compound; symmetry; method; result; expt.
KBaFe2O3N; P-1; r2SCAN; "largest atomic moment 3.22 μB; magnetisation 0.00 T; lead of parallel spins over the best other order -584 meV per magnetic atom"; -
NiV2Se4; C2/m; r2SCAN; "largest atomic moment 1.83 μB; magnetisation 0.00 T; size of the spin polarisation at Fermi level 0.0 %; lead of parallel spins over the best other order -20 meV per magnetic atom"; -
CaMnSi; I4/mmm; r2SCAN; "largest atomic moment 3.52 μB; magnetisation 0.00 T; size of the spin polarisation at Fermi level 0.0 %; lead of parallel spins over the best other order -16 meV per magnetic atom"; CaMnSi (P4/nmm): ordered moment 3.27 μB (powder, for Mn, neutron diffraction)
Mn3Cr4As2Te6; R-3m; r2SCAN+rVV10; "largest atomic moment 4.29 μB; magnetisation 0.93 T; size of the spin polarisation at Fermi level 99 %; lead of parallel spins over the best other order 26 meV per magnetic atom"; -